In5NP2As2 (space group R3m, No. 160) (pressurized to 4 GPa) was studied in hybrid DFT (HSE06), where its V/N equals 23.4 A^3/atom.

9R copper was studied in CHGNet 0.3.0 (machine-learned potential), where its V/N equals 11.8 A^3/atom. Measurements on Cu (Fm-3m) find a volume of 11.79 Å³/atom (293 K, diffraction).

RbPtO6I (space group P312, No. 149) (biaxial ε_∥ = +0.8%, (11-20) plane) was studied in vdW-DF, where its V/N equals 18.3 A^3/atom.

Within WC, Mg4HfGeO8 (space group F-43m, No. 216) is found to have a V/N of 10.9 A^3/atom.

Cd4Hg2S3TeSe2 (space group Cm, No. 8) was studied in PET-OMAD-S (machine-learned potential), where its V/N equals 27.5 A^3/atom.

Within DFT (PBEsol), ordered In0.5Ga0.5P0.25As0.75 (space group Pmm2, No. 25) is found to have a V/N of 24.6 A^3/atom.

ordered CdS0.25Te0.75 (space group P3m1, No. 156) was studied in optB88-vdW, where its V/N equals 34.1 A^3/atom.

KAg3ZrSe4 (space group P-43m, No. 215) (ε_[110] = -0.8%, uniaxial) was studied in AM05, where its V/N equals 29.4 A^3/atom.

Within DFT (PBEsol), CuPt-ordered In0.5Al0.5P is found to have a V/N of 22.8 A^3/atom.

Within MACE-MPA-0+D3(BJ) (machine-learned potential), fergusonite LuNbO4 (space group C2/c) (+1.6% uniaxial strain along [100]) is found to have a V/N of 12.0 A^3/atom.

ordered Si0.5Ge0.5 (space group Pmna, No. 53) was studied in hybrid DFT (HSE06), where its V/N equals 21.4 A^3/atom.

ordered Ga0.5Al0.5As0.5Sb0.5 (space group Pmm2, No. 25) (pressurized to 3 GPa) was studied in DFT (PBEsol), where its V/N equals 24.7 A^3/atom.

Within hybrid DFT (HSE06), HfZrMoRh (space group P4mm, No. 99) (pressurized to 9 GPa) is found to have a V/N of 17.0 A^3/atom.

Within PET-OMAD-S (machine-learned potential), ordered ZnS0.6Te0.4 (space group C2, No. 5) is found to have a V/N of 22.4 A^3/atom.

Within CHGNet 0.3.0 (machine-learned potential), potassium nitrate (space group R3m, No. 160) (biaxial ε_∥ = +1%, (10-10) plane) is found to have a V/N of 16.8 A^3/atom. Experiment gives unstrained KNO3 (R3m) a volume of 15.92 Å³/atom (diffraction).

Within r2SCAN+SOC, Y3PdIn2 (space group P-3m1, No. 164) is found to have a V/N of 25.0 A^3/atom.

Ca3Se2Te (space group P-3m1, No. 164) (pressurized to 3 GPa) was studied in DFT (r2SCAN), where its V/N equals 26.7 A^3/atom.

Within DFT (r2SCAN), Mg3ZnO4 (space group Cmmm) (at 6 GPa) is found to have a V/N of 9.1 A^3/atom.

Within MACE-MPA-0 (machine-learned potential), CsMgZn3As3 (space group Pmm2, No. 25) is found to have a V/N of 25.0 A^3/atom.

Within PET-MAD-S 1.6 (machine-learned potential), CsNa2RhCl6 (space group R-3) (at 4 GPa) is found to have a V/N of 25.0 A^3/atom.

HfNb5Pd2 (space group Immm, No. 71) (biaxial ε_∥ = +1%, (100) plane) was studied in hybrid DFT (HSE06), where its V/N equals 17.5 A^3/atom.

Within DFT (r2SCAN), Sr2LaFe3O9 (space group P-3m1, No. 164) is found to have a V/N of 11.4 A^3/atom.

Within PET-MAD-S 1.6 (machine-learned potential), Sc4AsP2Bi (space group P2/m, No. 10) is found to have a V/N of 21.1 A^3/atom.

Within DFT (PBEsol), SnHfO3 (space group R3m, No. 160) (biaxial ε_∥ = -4.5%, (0001) plane) is found to have a V/N of 13.5 A^3/atom.

NaO (space group P63/mmc) was studied in DFT (r2SCAN), where its V/N equals 12.2 A^3/atom. In the lab, NaO (P-62m) shows a volume of 12.48 Å³/atom (diffraction).

Within DFT (PBEsol), Al2BP2As (space group P3m1, No. 156) (biaxial ε_∥ = -1.5%, (10-10) plane) is found to have a V/N of 17.9 A^3/atom.

Within DFT (r2SCAN), Ruddlesden-Popper Ba2SnO4 (space group I4/mmm) is found to have a V/N of 16.4 A^3/atom. As measured, it has a volume of 16.17 Å³/atom (diffraction).

Within DFT (r2SCAN), Hf2Ti2O (space group P4/mmm, No. 123) (ε_[110] = -1%, uniaxial) is found to have a V/N of 16.0 A^3/atom.

ordered KAl0.5In0.5Te2 (space group I-42m, No. 121) was studied in SevenNet-0 (machine-learned potential), where its V/N equals 35.3 A^3/atom.

Within hybrid DFT (HSE06), Sr3Ag2Zn2P4 (space group P-3m1, No. 164) is found to have a V/N of 22.4 A^3/atom.

Within DFT (PBEsol), CuHg2GaS4 (space group I-4) is found to have a V/N of 21.5 A^3/atom.

Sc3InN4 (space group P4/mmm) (+1.5% uniaxial strain along [001]) was studied in MACE-MPA-0 (machine-learned potential), where its V/N equals 12.0 A^3/atom.